DFT results

HSE06 hybrid DFT run on CaCuI3 (P-3m1) finished: theoretical band gap = 3.2 eV
DFT (PBE) run on Ge2IrOsTa2 (#115) finished: volume = 18 Å³/atom
DFT (PBE) run on half-Heusler GePtTi (#216) finished: volume = 18 Å³/atom
r2SCAN meta-GGA run on Co4Fe5Ge3O16 (#5) finished: net magnetic moment = 0.9 μB/atom
HSE06 hybrid DFT run on BiFe2KO5 (#123) finished: theoretical band gap = 2.9 eV; vs experiment: BiFe2KO5 (phase not stated): band gap 1.6 eV
r2SCAN+rVV10 run on chromium silicon tritelluride (#148) finished: density = 5.50 g/cm³, energy above competing phases = -63 meV/atom, cohesive energy = 3.54 eV/atom; vs experiment: density 5.621 g/cm³ (hexagonal, calculated from X-ray cell)
r2SCAN+D4 run on mercury monobromide (#139) finished: formation energy = -0.5 eV/atom; vs experiment: formation enthalpy -0.5361 eV/atom (298 K)
r2SCAN meta-GGA run on CsLiSe (#198) finished: net magnetic moment = 0.0 μB/atom
r2SCAN meta-GGA run on AlCdLu (#186), ISPIN = 1 finished: volume = 22 Å³/atom
r2SCAN meta-GGA run on Mg4TlSb2As (P4/mmm) finished: net magnetic moment = 0.0 μB/atom
r2SCAN meta-GGA run on hexagonal Laves phase zirconium dialuminide (remark: metallic, and in good metals electrons carry most of the heat) finished: electronic thermal conductivity by Wiedemann Franz at 300 K = 21.00 W/(m K), Debye mean of the sound speeds = 5.13 km/s, highest sound speed in any direction = 7.56 km/s, lowest sound speed in any direction = 4.57 km/s, acoustic impedance of a polycrystal = 34.1 MRayl, least lattice thermal conductivity at 300 K by Cahill's model = 1.13 W/(m K)
r2SCAN+U+rVV10 run on yttrium manganate (#11) finished: largest atomic moment = 3.31 μB, magnetisation = 0.00 T, lead of parallel spins over the best other order = -18 meV per magnetic atom; vs experiment: YMnO3 (hexagonal, P63cm): ordered moment 2.9 μB (for Mn, 30 K, neutron powder diffraction), saturation moment per atom 0.04 μB (in a saturating field, average per Mn over oxygen-deficient strained film on Al2O3 with coexisting ferromagnetic and antiferromagnetic regions, SQUID magnetometry)
r2SCAN+rVV10 run on KRb5S3 (#62) finished: formation energy = -1.2 eV/atom
rev-vdW-DF2 run on Cl6TaTl (#15) finished: density = 4.72 g/cm³, energy above competing phases = -50 meV/atom
r2SCAN meta-GGA run on F2Fe2ORa2Se2 (#139) finished: largest atomic moment = 3.30 μB, magnetisation = 0.00 T, lead of parallel spins over the best other order = -35 meV per magnetic atom
DFT (PBE) run on copper(II) sulphide (#225) finished: formation energy = -0.1 eV/atom; vs experiment: CuS (hexagonal, P63/mmc): formation enthalpy -53 kJ/mol
r2SCAN meta-GGA run on Gd3InN (Pm-3m) finished: density = 8.60 g/cm³, energy above competing phases = -76 meV/atom, cohesive energy = 4.93 eV/atom, states at Fermi level = 0.31 per eV per atom
r2SCAN meta-GGA run on PbMo3Se3 (P63/m) finished: net magnetic moment = 0.0 μB/atom
RPBE against the same mixture run on B2Fe2Y (#139), compare: mixture finished: energy in RPBE above the mixture of its competing phases = -48 meV per atom
r2SCAN meta-GGA run on AlF6Y (#225) finished: net magnetic moment = 0.0 μB/atom
DFT (PBE) run on B2H2Tb (#164) finished: density = 7.29 g/cm³, energy above competing phases = 371 meV/atom, states at Fermi level = 0.18 per eV per atom
r2SCAN+rVV10 run on N2TaTl (#166) finished: density = 11.97 g/cm³, energy above competing phases = 235 meV/atom, cohesive energy = 5.72 eV/atom
HSE06 hybrid DFT run on vacancy-ordered double perovskite caesium hafnium chloride finished: theoretical least direct gap = 5.53 eV; vs experiment: optical gap 5.6 eV (powder, photoluminescence excitation maximum of the intrinsic 375 nm emission)
r2SCAN+U run on In3Li3Ni2O8 (#5) finished: density = 6.15 g/cm³, energy above competing phases = 27 meV/atom
r2SCAN+U run on CoO4Sb (#35) finished: volume = 11 Å³/atom
DFT (PBE) run on CsCl-type AuSc finished: formation energy = -0.8 eV/atom; vs experiment: formation enthalpy -152 kJ/mol
r2SCAN meta-GGA run on MgMnO3 ilmenite finished: theoretical least direct gap = 2.78 eV
r2SCAN meta-GGA run on WRuB (Cmcm), no spin finished: density = 14.06 g/cm³, cohesive energy = 6.94 eV/atom, states at Fermi level = 0.691 per eV per atom
DFT (PBE) run on Ca2N3Nb (#12) finished: volume = 13 Å³/atom
r2SCAN meta-GGA run on Be11H24Li2 (#9) finished: density = 0.75 g/cm³, energy above competing phases = 15 meV/atom
r2SCAN meta-GGA run on LuZrPt2Pb (P42/mnm) finished: net magnetic moment = 0.0 μB/atom
r2SCAN0 run on cubic rubidium magnesium trifluoride finished: net magnetic moment = 0.0 μB/atom